Computed values

PET-MAD-S 1.6 (machine-learned potential) predicts that trigonal InAlB2P4 [P3m1] (remark: without LO-TO splitting) has a highest Γ-point phonon frequency of 729 cm⁻¹. PBEsol gives tetragonal Zr2HfCu3 [P4/mmm] (remark: without LO-TO splitting) a highest Γ-point phonon frequency of 170 cm⁻¹. EAM (force field) gives monoclinic Co2Ni2CuAl5 [P2/m] (remark: without LO-TO splitting) a highest Γ-point phonon frequency of 309 cm⁻¹. optPBE-vdW predicts that AuAlTe2 [I-42d] (remark: without LO-TO splitting) has a highest Γ-point phonon frequency of 294 cm⁻¹. PBEsol predicts that InScGe2O7 [C2] (remark: without LO-TO splitting) has a highest Γ-point phonon frequency of 961 cm⁻¹. r²SCAN predicts that hexagonal MnNi5 [P-62m] (remark: without LO-TO splitting) has a highest Γ-point phonon frequency of 279 cm⁻¹. SevenNet-0 (machine-learned potential) gives tetragonal HfPt2 [I4/mmm] (remark: without LO-TO splitting) a highest Γ-point phonon frequency of 137 cm⁻¹. PET-OMat-S (machine-learned potential) predicts that rhombohedral Al7P4Sb3 [R3] (remark: without LO-TO splitting) has a highest Γ-point phonon frequency of 407 cm⁻¹. EAM (force field) predicts that tetragonal FeCoPd6 [P4/mmm] (remark: without LO-TO splitting) has a highest Γ-point phonon frequency of 230 cm⁻¹. PBEsol gives tetragonal NbMnGa [I4mm] (remark: without LO-TO splitting) a highest Γ-point phonon frequency of 275 cm⁻¹. HSE06+D3(BJ) gives triclinic C34H20F4O2 [P-1] (under 4.5 GPa pressure) (remark: without LO-TO splitting) a highest Γ-point phonon frequency of 3298 cm⁻¹. HSE06+D3 predicts that orthorhombic elemental chlorine (Cl) [Cmce] (under 6 GPa pressure) (remark: without LO-TO splitting) has a highest Γ-point phonon frequency of 549 cm⁻¹. Experimentally, Cl (Cmce) at ambient pressure has a highest zone-centre phonon of 540 cm⁻¹ (15 K, Raman spectroscopy).